Compound  Space group  System  observed  Theory  Remark  Result
Co-Ni-Mn compound CoNi2Mn  #10  -  -  PBEsol  -  formation energy from the elements 0.04 eV per atom
Nb3V3As2  R32  -0.8% uniaxial strain along [11-20]  -  SevenNet-l3i5 (machine-learned potential)  -  volume per atom 15.4 Å³ per atom
RuVO3  R3c  -  -  PBE  doubtful  largest atomic spin magnetic moment 1.207 μ_B
SiGeO4  #30  -  -  SevenNet-0 (machine-learned potential)  -  formation energy from the elements -2.08 eV per atom
SnGeO4  #30  -  -  PBEsol  -  formation energy from the elements -1.72 eV per atom
TaVSe5  I4mm  at 0.5 GPa  -  PBE  doubtful  net magnetic moment μ 0.10 Bohr magnetons per atom
CoPtNi2Si4  Pm  +2.4% biaxial strain in the (001) plane  -  r2SCAN  -  first-shell Co bond distance (max.) 2.789 Å; out-of-plane strain ε_⊥ for the (001) orientation -2.047 %
bismuth aluminum sulfide BiAlS3  #161  -  -  PBEsol  -  static dielectric constant ε_0 30.6
Na  Im-3m  -  plasma energy = 5.7 eV (by fitting optical data)  AM05  -  density of states N(E) averaged over approximately E_F ± 0.2 eV 0.463 states/eV per atom; ⟨v_F⟩ 10.55 10⁵ m/s; directionally averaged bare plasma frequency 6.018 eV; orientationally averaged ρλ figure of merit 14.01 10⁻¹⁶ Ω m²
Al2In4N3P3  #8  +2.25% shear deformation between [010] and [100]  -  PET-OMat-S (machine-learned potential)  -  strain-induced change in total energy 1.177 meV/atom; shear stress component 0.878 GPa
thorium nickel germanide ThNi2Ge2  #139  (001) plane strained biaxially by +1.5%  -  r2SCAN  without LO-TO splitting  highest Γ-point phonon frequency 239 cm^-1
4H-ZnS  #186  -  a = 3.82, c = 12.48 Å (4H); ZnS (β, hexagonal 6mm, P63mc): density = 4.1 g/cm³ (single crystal)  PBE  -  a-axis lattice constant 3.850 Å; cell length c 12.60 Å; density ρ 4.002 g/cm3; average nearest-neighbour interatomic distance 2.358 Å